DFT (PBEsol) gives A-type lanthana (under biaxial strain of -3% in the (11-20) plane) (remark: without LO-TO splitting) a maximum zone-center phonon frequency (no LO-TO splitting) of 452 1/cm. In the lab, unstrained La2O3 (P-3m1) shows a highest zone-centre phonon of 408 cm⁻¹ (single crystal, Raman spectroscopy).

DFT (PBEsol) predicts that rock-salt indium antimonide (under biaxial strain of +0.5% in the (001) plane) (remark: without LO-TO splitting) has a maximum zone-center phonon frequency (no LO-TO splitting) of 112 1/cm. When unstrained InSb (zincblende, F-43m) is measured, the highest zone-centre phonon is 179.6 cm⁻¹ (300 K, polarized micro-Raman).

DFT (PBE) gives rhombohedral ZrGeN2 (space group R-3m) (remark: without LO-TO splitting) a maximum zone-center phonon frequency (no LO-TO splitting) of 527 1/cm.

DFT (PBEsol) gives WC-type vanadium nitride (+1% [1-100] uniaxial strain) (remark: without LO-TO splitting) a maximum zone-center phonon frequency (no LO-TO splitting) of 605 1/cm.

MACE-MPA-0 (machine-learned potential) predicts that tetragonal WMoO5 (space group I4mm) (remark: without LO-TO splitting) has a maximum zone-center phonon frequency (no LO-TO splitting) of 908 1/cm.

SevenNet-l3i5 (machine-learned potential) predicts that La2Hf2O7 (space group Cmc21) (remark: without LO-TO splitting) has a maximum zone-center phonon frequency (no LO-TO splitting) of 752 1/cm. Experimentally, La2Hf2O7 (pyrochlore, Fd-3m) has a highest zone-centre phonon of 755 cm⁻¹ (powder, highest Raman-active mode, F2g, Raman spectroscopy).

DFT (PBE) predicts that gamma-MoC (space group P-6m2) (at 9 GPa) (remark: without LO-TO splitting) has a maximum zone-center phonon frequency (no LO-TO splitting) of 615 1/cm.

PET-OMat-S (machine-learned potential) predicts that rhombohedral Au3K3Sb2 (space group R-3m) (-0.75% [0001] uniaxial strain) (remark: without LO-TO splitting) has a maximum zone-center phonon frequency (no LO-TO splitting) of 182 1/cm.

DFT (PBEsol) predicts that orthorhombic Ti2HfO6 (space group C222) (remark: without LO-TO splitting) has a maximum zone-center phonon frequency (no LO-TO splitting) of 977 1/cm.

DFT (PBEsol) gives trigonal Cs3As5O9 (space group P31m) (remark: without LO-TO splitting) a maximum zone-center phonon frequency (no LO-TO splitting) of 826 1/cm.

rev-vdW-DF2 gives WSeTe (space group P63mc) (remark: without LO-TO splitting) a maximum zone-center phonon frequency (no LO-TO splitting) of 273 1/cm.

SevenNet-l3i5+D3(BJ) (machine-learned potential) gives orthorhombic ZnCdSeTe (space group Pmm2) (under biaxial strain of -2.4% in the (100) plane) (remark: without LO-TO splitting) a maximum zone-center phonon frequency (no LO-TO splitting) of 201 1/cm.

MACE-MPA-0 (machine-learned potential) gives orthorhombic Ni4YBa2O8 (space group Cmmm) (remark: without LO-TO splitting) a maximum zone-center phonon frequency (no LO-TO splitting) of 545 1/cm.

PET-OMAD-S (machine-learned potential) predicts that hexagonal SnAgAu2 (space group P-6m2) (remark: without LO-TO splitting) has a maximum zone-center phonon frequency (no LO-TO splitting) of 165 1/cm.

GFN1-xTB (tight binding) gives InGaPAs (space group R3m) (+2.4% biaxial strain in the (0001) plane) (remark: without LO-TO splitting) a maximum zone-center phonon frequency (no LO-TO splitting) of 311 1/cm.

SCAN gives trigonal Sn3SSe2 (space group P-3m1) (remark: without LO-TO splitting) a maximum zone-center phonon frequency (no LO-TO splitting) of 181 1/cm.